LiGaSi2O6 (P21/c): calculated and measured properties

### Volume
| source | value | notes |
|---|---|---|
| experiment | 10.08 Å³/atom | 250 K, diffraction |
| r2SCAN | 10.07 Å³/atom | calculated |